Simulation summary

LuLiSTe (space group R-3m) | DFT (PBEsol) | elastic constant C13 35.25 GPa | elastic constant C33 79.88 GPa | elastic constant C44 28.63 GPa | Poisson's ratio (Hill average) 0.329 | longitudinal speed of sound in a polycrystal 3.566 km/s | transverse speed of sound in a polycrystal 1.798 km/s
Zn2STe (space group P3m1), +3% uniaxial strain along [0001] | DFT-LDA | volume 24 Å³ per atom
Zn2Hg2SeTe3 (space group P3m1), -1.6% biaxial strain in the (10-10) plane | DFT (PBEsol) | volume 29 Å³ per atom
rhombohedral KNbO3 (space group R3m), +1.5% uniaxial strain along [1-100] | DFT (PBEsol) (remark: without LO-TO splitting) | highest zone-center phonon frequency 584 cm⁻¹ [observed: unstrained KNbO3 (R3m): highest zone-centre phonon 600 cm⁻¹ (A1(TO) frequency)]
HfIr2Si2 (space group I4/mmm) | DFT (PBEsol) | elastic constant C33 414.8 GPa | elastic constant C44 77.68 GPa | Poisson's ratio (Hill average) 0.305 | longitudinal speed of sound in a polycrystal 5.243 km/s | transverse speed of sound in a polycrystal 2.779 km/s | elastic Debye temperature 373.4 K
Ge3Si (space group P3m1) | GFN1-xTB (tight binding) | volume 24 Å³ per atom
LaGa2Ge2 (space group I4/mmm) | DFT-LDA | density of states within about 0.2 eV of the Fermi level 0.377 states/eV per atom
Sc5GaN6 (space group Pmmm) | DFT (PBEsol) | lowest optical phonon at the zone centre (negative if imaginary) 87.87 cm⁻¹
γ-TiAl, -2% uniaxial strain along [001] | PET-MAD-S 1.6 (machine-learned potential) | volume 16 Å³ per atom
W2Ge (space group P-3m1) | HISS+SOC | volume 16 Å³ per atom
Na2H2S (space group C2/c) | DFT (r2SCAN) | volume 15 Å³ per atom
Ir2In2B (space group Immm), at 1.5 GPa | MACE-MPA-0 (machine-learned potential) (remark: without LO-TO splitting) | highest zone-center phonon frequency 530 cm⁻¹
ZrPt2SSe5 (space group P3m1), +1.5% uniaxial strain along [0001] | rVV10 | density of states within about 0.2 eV of the Fermi level 0.131 states/eV per atom | energy relative to the unstrained cell 0.533 meV/atom | uniaxial stress, positive in tension 0.502 GPa
Ti4CN2 (space group I-4m2) | SOGGA | formation energy -1.4 eV per atom
Ac4N2S3 (space group C2/m) | DFT (PBEsol) | mean electron effective mass 0.92 electron masses
Cs2VI3F (space group Immm), +3% uniaxial strain along [010], other dimensions held | PET-OMat-S (machine-learned potential) (remark: without LO-TO splitting) | highest zone-center phonon frequency 266 cm⁻¹
Zr2InC (space group R3m) | AM05 | density of states within about 0.2 eV of the Fermi level 0.295 states/eV per atom | mean Fermi velocity 5.245 10⁵ m/s
Ga5As2Sb3 (space group R3m) | DFT (r2SCAN) | lowest optical phonon at the zone centre (negative if imaginary) 37.05 cm⁻¹ | mean lattice thermal conductivity at 300 K 19.68 W/(m K) | lattice thermal conductivity across the c axis at 300 K 21.98 W/(m K) | mean lattice thermal conductivity at 300 K with a single isotope of each element 20.09 W/(m K)
In4P3As (space group P3m1), +2.4% uniaxial strain along [0001] | DFT (PBEsol) | energy relative to the unstrained cell 5.000 meV/atom | uniaxial stress, positive in tension 2.568 GPa
TaFeIr2 (space group I-4m2) | MS-B86bl (remark: not the ground state) | volume 14 Å³ per atom
Zr2VMo (space group R-3m) | DFT (r2SCAN) | formation energy 0.0 eV per atom
CdHgZn2S4 (space group Cm), +1.5% uniaxial strain along [010], other dimensions held | DFT (r2SCAN) | static dielectric constant 12
RbK2TeH (space group P4/mmm) | DFT-LDA | volume 29 Å³ per atom
KSrRhF6 (space group P312) | DFT (PBEsol) (remark: without LO-TO splitting) | highest zone-center phonon frequency 523 cm⁻¹
KAlS2 (space group I-42d) | rev-vdW-DF2 (remark: doubtful) | hole mass (harmonic mean over directions) 0.987 m_e
In2Ga2AlAs5 (space group R3m) | PET-OMAD-S (machine-learned potential) | shear modulus (Hill average) 29.52 GPa | Young's modulus (Hill average) 75.87 GPa | elastic constant C11 103.3 GPa | elastic constant C12 38.98 GPa | elastic constant C13 32.12 GPa | elastic constant C33 116.5 GPa
Cr7Ge (space group Pm-3), +0.5% biaxial strain in the (001) plane | DFT (r2SCAN) | lowest optical phonon at the zone centre (negative if imaginary) 159.1 cm⁻¹
Ca2SnSe4 (space group Pbam) | DFT (r2SCAN) | formation energy -1.5 eV per atom
Hf4ZrS5Se5 (space group P3m1) | DFT-LDA (remark: doubtful: the gap is so narrow that the bands may be inverted) | mean electron effective mass 0.54 electron masses
LiAlCl4 (space group I-4) | HSE06+BSE | binding energy of the lowest direct exciton 1.906 eV | energy of the lowest bright exciton 5.966 eV | refractive index at 589 nm with excitons 1.654
KErTe2 (space group R-3m) | HISS | volume 35 Å³ per atom [observed: volume 34.06 Å³/atom (diffraction)]
CaAgIn2 (space group R3m) | WC | volume 25 Å³ per atom